First-principles data

At the PBE+D3(BJ) level, AgAl6Cu in P4/mmm (under biaxial strain of +1.6% in the (001) plane) shows a calculated bandgap energy of 0.0 eV.
According to GGA-PBEsol, Ga5PAs4 in R3m (+1% biaxial strain in the (0001) plane) has a calculated bandgap energy of 0.5 eV. In experiments on GaP0.2As0.8 (alloy, F-43m), the band gap is 1.67 eV (polycrystal, 1e+17 carriers per cm³, 300 K, direct, electroreflectance).
According to GGA-PBE, InN in P-6m2 has a mean atomic volume of 14 Å3/atom. As measured, InN (P63mc) has a volume of 15.39 Å³/atom (diffraction).
According to PET-OMat-S (machine-learned potential), Mo2N3Nb in P-6m2 (under biaxial strain of +1% in the (10-10) plane) has a mean atomic volume of 11 Å3/atom.
At the DFT-LDA level, BaCaO4V in I4mm (fixed SrCaVO4 cell) shows an average nearest-neighbour interatomic distance of 2.017 angstrom and an average Ba-site bond length (9 nearest neighbors) of 2.604 angstrom.
According to DFT-LDA, Hf2Zr5N7 in R-3m (-2.25% biaxial strain in the (0001) plane) has an average DOS within approximately ±0.4 eV of the Fermi level of 0.312 states/eV per atom.
According to DFT-LDA, ordered Si0.5Ge0.5 in Pmma ((010) in-plane biaxial strain of +3%, no out-of-plane cell relaxation) has a lowest Γ-point phonon frequency excluding acoustic modes (imaginary reported as negative) of 108.9 cm⁻¹.
According to GGA-PBEsol, cubic BaZrO3 in Pm-3m (+0.8% uniaxial strain along [111]) has a calculated bandgap energy of 3.1 eV. Measurements on unstrained BaZrO3 (perovskite, Pm-3m) find a band gap of 5.0 eV (powder, optical spectroscopy).
According to MACE-MPA-0 (machine-learned potential), CoFePd2 in I-4m2 has a B0 of 175 GPa.
At the GGA-PBEsol level, CdCoO2 in R-3m (-3.6% biaxial strain in the (11-20) plane, other dimensions held) shows a net spin moment of 0.8 Bohr magnetons per atom.
At the GGA-PBEsol level, As4Mo3Nb in Pm (under biaxial strain of -1% in the (001) plane) shows a mean atomic volume of 16 Å3/atom.
According to GGA-PBE, LiP2YZn in Pmmm has an average DOS within approximately ±0.2 eV of the Fermi level of 0.220 states/eV per atom.
At the GGA-PBE level, BiFeLa2O6 in P-6m2 shows a formation energy from the elements of -2.3 eV per atom.
At the GGA-PBE level, cadmoselite (CdSe) shows a B0 of 45 GPa. When it is measured, the bulk modulus is 53 GPa.
At the GGA-PBE level, AlGa2N2Sb in P3m1 shows a crystal density of 5.183 g/cc, an average nearest-neighbour interatomic distance of 2.075 angstrom, a lattice constant a of 3.158 angstrom, a unit-cell parameter c of 11.73 angstrom and an average N-site bond length (4 nearest neighbors) of 1.943 angstrom.
According to GGA-PBE, AuSn2 in Fm-3m (remark: doubtful) has an average vF of 9.311 10⁵ m/s.